Computed values

* Ni3Al (Pm-3m), on the lattice of Pt3Al: PBEsol density of states within about 0.2 eV of the Fermi level 1.133 states/eV per atom, mean Fermi velocity 1.934 10⁵ m/s, spin polarisation near the Fermi level -63.38 %, largest spin moment on one atom 0.311 μB; vs measured: unstrained Ni3Al (cubic Cu3Au type (L1_2), Pm-3m): ordered moment 0.075 μB (for Ni, magnetisation)
* rutile PdO₂: PBEsol density of states within about 0.2 eV of the Fermi level 0.870 states/eV per atom
* Pt₃Ge (C2/m, monoclinic), 12 GPa: PW91 (remark: doubtful) density of states within about 0.2 eV of the Fermi level 0.221 states/eV per atom
* Pt₂Pd₂GeSi₃ (Pm, monoclinic), [100]–[010] shear strain: +1.5%: r2SCAN density of states within about 0.2 eV of the Fermi level 0.240 states/eV per atom, energy relative to the unstrained cell 0.763 meV/atom, shear stress 1.071 GPa
* NaBi (P4/mmm, tetragonal), 1 GPa: PBE density of states within about 0.2 eV of the Fermi level 0.347 states/eV per atom, mean Fermi velocity 10.94 10⁵ m/s
* V3As2Se3 (P-62m): LDA density of states within about 0.2 eV of the Fermi level 0.797 states/eV per atom, spin polarisation near the Fermi level 42.60 %, largest spin moment on one atom 1.247 μB
* Ta₂VC₃ (Immm, orthorhombic), (100)-plane biaxial strain: +1.5%, cell clamped out of plane: RPBE density of states within about 0.2 eV of the Fermi level 0.431 states/eV per atom
* Ta3Si5 (P4/mmm): MS2 density of states within about 0.2 eV of the Fermi level 0.763 states/eV per atom
* IrRuSi₂ (Pmn2₁, orthorhombic): SCAN density of states within about 0.2 eV of the Fermi level 0.258 states/eV per atom
* Ba₂FeNbO₆ (P4/mmm, tetragonal), -3% (110) biaxial strain: PBEsol (remark: not the ground state) density of states within about 0.2 eV of the Fermi level 0.272 states/eV per atom, spin polarisation near the Fermi level -35.78 %, largest spin moment on one atom 3.082 μB, energy relative to the unstrained cell 20.99 meV/atom, mean in-plane stress, positive in tension -8.617 GPa
* TlCuSnN₂ (P-4m2, tetragonal): r2SCAN density of states within about 0.2 eV of the Fermi level 0.247 states/eV per atom
* TaNbP2 (Pmm2): PBEsol density of states within about 0.2 eV of the Fermi level 0.108 states/eV per atom
* HfTaSe4, sheet, +1% uniaxial strain in its plane, at right angles to a shortest lattice vector: PBEsol density of states within about 0.2 eV of the Fermi level 0.374 states/eV per atom
* InGaPSb (P3m1, trigonal): PBEsol density of states within about 0.2 eV of the Fermi level 0.176 states/eV per atom
* TaVWN3 (Amm2), -2.4% uniaxial strain along [001]: r2SCAN density of states within about 0.2 eV of the Fermi level 0.397 states/eV per atom, energy relative to the unstrained cell 10.80 meV/atom, uniaxial stress, positive in tension -14.57 GPa
* Sn₃Ge₇ (R3m, rhombohedral): AM05 (remark: doubtful) density of states within about 0.2 eV of the Fermi level 0.056 states/eV per atom
* NbWSe₄ (P-6m2, hexagonal), +1.2% (0001) biaxial strain: r2SCAN density of states within about 0.2 eV of the Fermi level 0.446 states/eV per atom
* TiMo3Ru4 (Cmmm), on the lattice of TiNb3Ru4: r2SCAN+rVV10 density of states within about 0.2 eV of the Fermi level 0.667 states/eV per atom
* RuCoNi (P3m1, trigonal): PBE density of states within about 0.2 eV of the Fermi level 1.415 states/eV per atom, mean Fermi velocity 3.007 10⁵ m/s, spin polarisation near the Fermi level -19.60 %, largest spin moment on one atom 1.362 μB
* B2 HfRu (Pm-3m, cubic): PBE density of states within about 0.2 eV of the Fermi level 0.232 states/eV per atom, mean Fermi velocity 6.851 10⁵ m/s, shear modulus (Hill average) 96.18 GPa, Young's modulus (Hill average) 249.0 GPa, elastic constant C11 376.0 GPa, elastic constant C12 114.5 GPa
* PdCo₂Ni (P2₁/m, monoclinic): PBEsol density of states within about 0.2 eV of the Fermi level 0.968 states/eV per atom, spin polarisation near the Fermi level -67.40 %, largest spin moment on one atom 1.738 μB
* Pd2SnSi (Pmn21): r2SCAN density of states within about 0.2 eV of the Fermi level 0.228 states/eV per atom
* PtPd₃GeSi₃ (Pm, monoclinic): r2SCAN+rVV10 density of states within about 0.2 eV of the Fermi level 0.264 states/eV per atom
* SnReS₄ (P2/m, monoclinic): LDA density of states within about 0.2 eV of the Fermi level 0.617 states/eV per atom